Within mBJ, zincblende MgTe ([001] axis strained uniaxially by -3.6%) is found to have a calculated bandgap energy of 3.41 eV. Experiment gives unstrained MgTe (F-43m) a band gap of 3.6 eV.

Within DFT-LDA, ZnMgRb2STe2 [Cm] (remark: doubtful: it includes the strain energy of another functional's geometry) is found to have a formation energy per atom of -0.99 eV atom⁻¹.

Ga2O3 [R3m] (-1% equibiaxial strain in (0001)) was studied in MACE-MPA-0 (machine-learned potential), where its volume per atom equals 10.4 Å³/atom. Experimentally, unstrained Ga2O3 (C2/m) has a volume of 10.44 Å³/atom (273 K, diffraction).

SnCaBa2S4 [P2/m] was studied in PET-MAD-S 1.6 (machine-learned potential), where its K0 equals 49 GPa.

Within TASK, Al3Ga3TeSe2S3 [P31m] (+2% biaxial strain in (0001), no Poisson relaxation) is found to have a calculated bandgap energy of 2.32 eV.

YC [R-3m] was studied in DFT (r2SCAN), where its calculated bandgap energy equals 0.00 eV.

Within DFT (PBEsol), CoFe2Mn [I4/mmm] (remark: doubtful) is found to have a lowest zone-center optical phonon frequency (negative if imaginary) of 218.2 cm^-1.

Within DFT (PBEsol), Nb5VCN5 [P3m1] is found to have a calculated bandgap energy of 0.00 eV.

Within DFT (PBEsol), CaTlNaS2 [C2/m] is found to have a me* of 0.48 m_0.

Within HISS, NiIrZrSi2 [I-4m2] is found to have a K0 of 223 GPa.

Within DFT (PBEsol), SnSrSeO6 [P312] (lattice fixed to that of SrSnTeO6) is found to have a lowest zone-center optical phonon frequency (negative if imaginary) of 106.7 cm^-1, a direction-averaged optical dielectric constant of 3.758, a n∞ (orientational average) of 1.939 and a birefringence Δn (ne − no) of -0.253.

Zn2PdBaGe [Imm2] (at p = 2 GPa) was studied in BEEF-vdW, where its volume per atom equals 21.8 Å³/atom.